Calculated properties

## cubic InP(110) slab (F-43m), thickness t = 6.2 Å
GW (G0W0 from PBEsol) results
theoretical smallest direct gap: 2.071 eV
experiment: bulk InP (zincblende, F-43m): band gap 1.42 eV

## AuIn3SnSb (Pmm2)
DFT-PBEsol results
density of states within about 0.4 eV of the Fermi level: 0.501 states/eV per atom

## K2Ni3Se4 (Fddd)
DFT-r2SCAN results
energy of formation: -0.75 eV/atom

## CdIn2O4 (I41/amd), As_{In}, 1/8 substitution
DFT-PBEsol results
theoretical widest gap near the Fermi level: 0.467 eV
theoretical gap between filled and empty levels: 0.467 eV

## Pt2AgGa (P4/mmm), Si_{Ga}, 1/8 substitution
r2SCAN+SOC results
substitution energy: 0.11 eV

## Hf2Nb2CN3(110) slab (P2/m), thickness t = 8.0 Å
HISS results
density of states within about 0.2 eV of the Fermi level: 0.256 states/eV per atom

## stannite Cu2ZnSiTe4 (I-42m), Se substituting for Cu, 1 in 10
r2SCAN+rVV10 results
remark: doubtful
net spin moment of the cell: 0.254 μB
largest spin moment on one atom: 0.048 μB

## RaAg2SnS4 (I222)
DFT-PBEsol results
bulk modulus: 36 GPa

## stibnite Sb2S3 (Pnma), Ge_{S} (2-fold site), 1/24 substitution
DFT-r2SCAN results
remark: doubtful: it includes the strain energy of another functional's geometry
substitution energy: 1.57 eV

## V7Ru (Im-3m), neutral vanadium antisite on the Ru site, ruthenium-rich, 32 atoms/cell
DFT-HSE06 results
remark: doubtful: it includes the strain energy of another functional's geometry
defect formation energy: 1.76 eV

## RhPd3As8(0001) slab (R-3), thickness t = 10.4 Å
DFT-r2SCAN results
remark: doubtful: the cells may differ in a second way, such as a distortion that only some of them made, so their differences needn't come from the stated change
distance between the film's outermost nuclei: 8.761 Å
shortest distance between two atoms: 2.443 Å

## MgCu2Se2 (R-3m)
MVS results
mean electron mass: 0.14 m_e

## La6PSb5(010) slab (C2/m), thickness t = 20.3 Å
DFT-HSE06 results
density of states within about 0.2 eV of the Fermi level: 0.156 states/eV per atom

## Ti2CO (I41/amd)
DFT-r2SCAN results
density of states within about 0.2 eV of the Fermi level: 0.372 states/eV per atom

## MgZn2N2 (P-3m1)
DFT-HSE06 results
theoretical smallest direct gap: 1.457 eV

## Sb3AsSe6 (P21/m)
r2SCAN+D3(BJ) results
theoretical gap between filled and empty levels: 0.143 eV

## 1T-VS2 (P-3m1), Sb_{S}, 1/18 substitution
r2SCAN+D3(BJ) results
remark: doubtful
net spin moment of the cell: 9.024 μB

## SrBi2S6 (P-31m)
TM results
remark: doubtful: the gap is so narrow that the bands may be crossed or inverted
theoretical band gap: 0.11 eV

## CsCNSe(100) slab (Pnma), thickness t = 8.1 Å
MACE-MPA-0 (machine-learned potential) results
surface energy: 0.15 J/m2

## KSn2Se4 (P1), Te_{Se} (site 2 of 5), 1/16 substitution
HISS+SOC results
theoretical widest gap near the Fermi level: 2.184 eV
theoretical gap between filled and empty levels: 2.184 eV

## La2Zn3MnGe4 (P-4m2), neutral H interstitial, 30-atom cell
PBEsol+DMFT results
largest lasting moment of a d shell in the paramagnet: 3.281 μB
largest instantaneous moment of a d shell: 3.463 μB

## AgCu2PS4 (Pmn21), Pd substituting for Cu, 6.25% Pd
DFT-PBEsol results
remark: doubtful: the moment doesn't fit the electron count, so bands are partly filled on this k-mesh
net spin moment of the cell: 0.571 μB
largest spin moment on one atom: 0.187 μB

## beta-Al2TiO5 (Cmcm), B substituting for Al, 1 in 12
DFT-HSE06 results
lattice constant a: 3.478 Å
lattice constant b: 9.363 Å
lattice constant c: 9.952 Å
change in volume per atom: 0.264 %

## CsMgI3 (P63/mmc), Te_{I}, 1/18 substitution
PET-OMat-S (machine-learned potential) results
substitution energy: 2.00 eV

## HfVGa (Imma), W substituting for V, 1 in 12
DFT-r2SCAN results
substitution energy: 0.22 eV

## RbMgCl3 (P63/mmc), neutral V_{Mg}, supercell size: 40 atoms
DD-r2SCANH results
net spin moment of the cell: 2 μB

## YCu4Ga2 (I4/mmm)
DFT-PBEsol results
remark: doubtful: two programs disagree under PBEsol
extinction coefficient at 589 nm: 3.497

## FeCo2Ni2 (I4mm)
DFT-r2SCAN results
volume: 10.9 Å³/atom

## InBiS2 (P21/m)
SG4 results
density of states within about 0.2 eV of the Fermi level: 0.154 states/eV per atom

## La2Ir(10-10) slab (P-3m1), thickness t = 14.6 Å
DFT-HSE06 results
density of states within about 0.2 eV of the Fermi level: 0.808 states/eV per atom

## Pd2NiSe4 (Imma), neutral Ni_{Se} (next to 2 Ni and 2 Pd), supercell size: 28 atoms
HSEsol results
density of states within about 0.4 eV of the Fermi level: 0.334 states/eV per atom

## ordered Hf0.2Ti0.8C (I4/m), neutral V_{Hf}, vs. pure elements, 40 atoms/cell
TM results
remark: doubtful: it includes the strain energy of another functional's geometry
defect formation energy: 9.33 eV